First-principles data

1. Rb2NaCrO4 [P21]: HSE06 theoretical minimum direct band gap 2.54 eV
2. LiCuIn2Se4 [I-4]: r2SCAN+rVV10 theoretical minimum direct band gap 0.83 eV; vs experimental value: LiCuIn2Se4 (alloy, I-42d): band gap = 1.5 eV